Computed values

Formula  Symmetry  Case  Theory  Remark  Calculated band gap [eV]  experiment
Zn$_{2}$Ga$_{2}$O$_{5}$  R3m, #160  (10$\bar{1}$0) biaxial strain, ε = +1.5%  AM05  -  1.14  -
HgHfF$_{6}$  R$\bar{3}$, #148  -  SCAN+rVV10  doubtful: it relaxed to a cell whose proportions differ from the given one's by over 8%  3.99  -
inverse Heusler Co$_{2}$NiGa  -  -  r2SCAN+rVV10  -  0.00  -
ScAlN$_{2}$  R3m, #160  at p = 12 GPa  DFT-HSE06  -  4.24  -
fcc Ca  Fm-3m  +3% uniaxial strain along [111]  DFT-HSE06  -  0.00  unstrained Ca (Fm-3m): band gap = 0 eV (a metal, no gap)
ZrTi$_{3}$B$_{2}$S$_{2}$  P3m1, #156  -  DFT-PBEsol  -  0.00  -
Rb2ZnSe2  Ibam  -  DFT-HSE06  -  3.03  -
thorianite (ThO$_{2}$)  -  -1.5% uniaxial strain parallel to [111]  DFT-r2SCAN  -  4.91  unstrained ThO2 (fluorite (cubic), Fm-3m): band gap = 5.4 eV (single crystal, spectroscopic ellipsometry)
BeZnS$_{2}$  P$\bar{4}$m2, #115  +1.5% uniaxial strain parallel to [001]  DFT-HSE06  -  4.07  -
Ba$_{2}$CaNbS$_{6}$  C2/m, #12  -  DFT-HSE06  -  0.00  -
Cu$_{3}$In$_{3}$SiSe$_{8}$  P$\bar{4}$, #81  at the lattice parameters of Cu$_{3}$Ga$_{3}$SiSe$_{8}$  RS-DDH  -  1.51  -
RbAgSnCl$_{6}$  P312, #149  -  TASK  -  2.83  -